How well do first-principles methods describe K3EuSi3O8(OH)2 (Pnma)?

Volume
- calculated, r²SCAN: 14.04 Å³/atom
- expt.: 14.10 Å³/atom (293 K, diffraction)